Simulation summary

Crystal  Space group  Case  Theory  Remark  Result  expt.
Zn5S3SeTe  Imm2  -  Stillinger-Weber (force field)  -  volume per atom 22 Å^3/atom  -
ordered Sn<sub>0.25</sub>Ge<sub>0.75</sub>S<sub>0.5</sub>Se<sub>0.5</sub>  Pm  2D sheet, 1 layer  optB88-vdW  doubtful: it includes the strain energy of another functional's geometry  formation energy -0.3 eV/atom  -
(11-20)-oriented CuPt-ordered In<sub>0.5</sub>Al<sub>0.5</sub>P surface  -  4.0 Å film  LDA  -  theoretical smallest direct gap 2.094 eV  In0.5Al0.5P (zincblende random alloy, F-43m): smallest direct gap = 2.6 eV (film, low-temperature optical absorption)
(0 1 0)-oriented O2 Sn1 Sr1 surface  P2<sub>1</sub>/m  8.9 Å film  PBEsol  -  electron affinity 2.0 eV  -
Sn2Ge2SSe3  Pm  neutral Se vacancy (site 4 of 6), 32-atom cell, from the pure elements  PET-OMAD-S (machine-learned potential)  doubtful: it includes the strain energy of another functional's geometry  formation energy 2.2 eV  -
tetrataenite (NiFe)  -  (1 1 0) surface plane, 3.6 Å film  vdW-DF2  -  electronic density of states near the Fermi level (within about 0.2 eV) 1.028 states/eV per atom; spin polarization P close to the Fermi level -67.63 %; largest local magnetic moment (spin contribution) 2.990 μB  -
(11-20)-oriented Al1 Ir1 surface  R-3m  7.0 Å film  r2SCAN  -  vacuum work function 4.4 eV  -
Ir1 La1 Si3  I4mm  -  BLYP  -  electronic density of states near the Fermi level (within about 0.4 eV) 0.315 states/eV per atom  -
spinel Cd<sub>2</sub>SnO<sub>4</sub>  -  neutral vacancy on the Cd sublattice, 28-atom cell  PBE  -  net spin magnetic moment per cell 2 μB; largest local magnetic moment (spin contribution) 0.214 μB  -
LaFeSi  P4/nmm  (101) surface, 10.5 Å film  r2SCAN  doubtful  electronic density of states near the Fermi level (within about 0.2 eV) 0.780 states/eV per atom  -
N4 Nb1 Ti2 V1  Pmmm  -  r2SCAN  -  lattice parameter along the a axis 3.001 Å; lattice parameter b 4.269 Å; lattice parameter c 6.021 Å  -
Al5As4Sb  R3m  (11-20) surface, 4.1 Å film  PBEsol  -  surface energy 0.6 J m⁻²  -
Ca3Zn6As3Bi2P  P31m  -  PET-OMat-S (machine-learned potential)  -  compression modulus 48 GPa  -
C1 Ge2 Si3  P3m1  B-for-Si substitution (next to 1 C), 1 in 12  PBEsol  -  lattice parameter along the a axis 3.566 Å; lattice parameter c 9.041 Å; average distance from the impurity site to its closest neighbour 1.638 Å; atomic volume change ΔΩ/Ω<sub>0</sub> -4.008 %  -
Ge1 O5 Sr1 Ti1  P2<sub>1</sub>/c  neutral vacancy on the Sr sublattice, 32-atom cell  r2SCAN  -  largest local magnetic moment (spin contribution) 0.611 μB  -
delta-GaSe  -  2D sheet, 4 layers  PBE+D3(BJ)  -  valence band maximum below the vacuum level 5.2 eV  GaSe (phase not stated): ionisation energy = 5.4 eV